Simulation summary

When the yttrium silver oxide YAgO2 [P63/mmc, no. 194] (under biaxial strain of +3.6% in the (0001) plane) is calculated with HSE06@PBE, the computed band gap Eg is 3.80 eV.
When a 2D form of GeBi2Te4 (biaxial in-plane strain ε = +3%) is calculated with LDA (remark: doubtful), the conduction band minimum below the vacuum level is 5.54 eV.
When Mo3ReS6Se2 [P3m1, no. 156] is calculated with PBE (remark: doubtful: it includes the strain energy of another functional's geometry), the ΔEf is -0.66 eV per atom.
We ran PET-MAD-S 1.6 (machine-learned potential) on PdIn [Pm-3m] (+3% biaxial strain in the (001) plane, other dimensions held) and found that its strain energy Es is 21.68 meV atom⁻¹ and its mean in-plane normal stress in the tension-positive convention is 6.246 GPa.
When rock salt ZrN [Fm-3m, no. 225] (under biaxial strain of +2% in the (001) plane) is calculated with PET-OMAD-S (machine-learned potential), the strain energy Es is 15.99 meV atom⁻¹ and the mean in-plane normal stress in the tension-positive convention is 10.42 GPa.
We ran PBE on the lanthanum scandium tantalum sulfide LaScTa2S8 [Cm, no. 8] and found that its mean first-shell distance at the S site is 2.514 Å.
We ran B3LYP on the barium scandium tantalum oxide Ba2ScTaO6 [Pmm2, no. 25] and found that its computed smallest direct gap is 3.151 eV. Experimentally, Ba2ScTaO6 (Fm-3m) has a band gap of 4.66 eV (powder, diffuse reflectance).
We ran PET-OMat-S (machine-learned potential) on In2Ga3P5 [R3m] and found that its atomic volume is 23.1 Å³ per atom.
We ran PBEsol on the Mn-Fe-Pd-Co compound MnFe2Pd4Co5 [Pmm2, no. 25] and found that its atomic volume is 12.2 Å³ per atom.
We ran PBE+D4 on ordered InAs0.5Sb0.5 [P-4m2, no. 115] and found that its atomic volume is 32.0 Å³ per atom.
When the Hf-V compound HfV [Pm-3m, no. 221] is calculated with r2SCAN (remark: not the ground state), the N(E) within ~0.2 eV of EF is 0.578 states/eV per atom, the mean Fermi speed is 4.110 10⁵ m/s, the spin polarization P close to the Fermi level is -57.27 % and the maximum site-projected spin moment is 2.041 μB.
We ran PET-OMat-S (machine-learned potential) on the lithium iron cobalt oxide Li2FeCoO4 [R-3m, no. 166] and found that its atomic volume is 8.4 Å³ per atom.
We ran PBEsol on ZrTaC2 [P3m1] and found that its ΔEf is -0.83 eV per atom.
When GaI3O9 [P63] (+2.4% biaxial strain in the (0001) plane) is calculated with PBE, the a is 9.437 Å, the c is 5.319 Å, the calculated density is 4.812 g/cm³, the mean nearest-neighbour distance is 1.850 Å, the shortest center-to-vertex distance in the Ga coordination polyhedron is 2.015 Å and the distance from Ga to its farthest first-shell neighbor is 2.027 Å. In the lab, unstrained GaI3O9 (P63) shows a = 9.092, c = 5.286 Å (290 K, X-ray structure refinement).
We ran PW91 on a sheet of WMoO6 (+2.4% uniaxial strain along a shortest lattice vector, other dimensions held) (remark: doubtful) and found that its conduction band minimum below the vacuum level is 7.01 eV.
We ran rev-vdW-DF2 on ordered Ga2Se0.5Te2.5 [Cm, no. 8] and found that its calculated density is 6.066 g/cm³, its mean nearest-neighbour distance is 2.728 Å, its a is 15.64 Å, its length of lattice vector b is 3.959 Å, its c is 8.856 Å and its conventional unit-cell parameter β is 96.25 °.
We ran LCBOP (force field) on a sheet of C (+0.8% biaxial strain in its plane) and found that its frequency of the lowest Γ-point optical mode (negative values denote imaginary frequencies) is 825.5 1/cm.
When CuBiH4 [Cmmm] (at 2 GPa) is calculated with optB88-vdW, the computed band gap Eg is 0.00 eV.
We ran PBE on CaC2-type SrC2 ([110] axis strained by +3%, remaining dimensions unchanged) and found that its mean nearest-neighbour distance is 1.766 Å, its shortest center-to-vertex distance in the C coordination polyhedron is 1.263 Å and its distance from C to its farthest first-shell neighbor is 1.263 Å.
We ran TPSS on orthorhombic PtSi (-3.6% biaxial (001) strain at constant perpendicular cell length) and found that its computed band gap Eg is 0.00 eV. When unstrained PtSi (B31, Pnma) is measured, the band gap is 0 eV (a metal, no gap).
We ran PET-OMAD-S (machine-learned potential) on GeSi2N4 [Pm, no. 6] (under biaxial strain of -3.6% in the (100) plane) and found that its atomic volume is 10.6 Å³ per atom.
When delafossite CuInO2 (-1% [0001] uniaxial strain) is calculated with r2SCAN, the strain energy Es is 1.138 meV atom⁻¹ and the longitudinal stress in uniaxial tension (+) or compression (−) is -2.543 GPa.
When Ni2GeO4 [Fd-3m] (spins ferromagnetic) is calculated with PBEsol+U, the maximum site-projected spin moment is 1.681 μB. Experiment gives Ni2GeO4 (spinel, Fd-3m) an ordered moment of 2.2 μB (for Ni, neutron diffraction).
We ran PBE+D3(BJ) on ordered Sb2Se1.5Te1.5 [Pm, no. 6] (-2% [100] uniaxial strain) and found that its a is 11.43 Å, its length of lattice vector b is 4.122 Å, its c is 12.37 Å, its calculated density is 6.308 g/cm³, its mean nearest-neighbour distance is 2.779 Å and its shortest center-to-vertex distance in the Sb coordination polyhedron is 2.637 Å.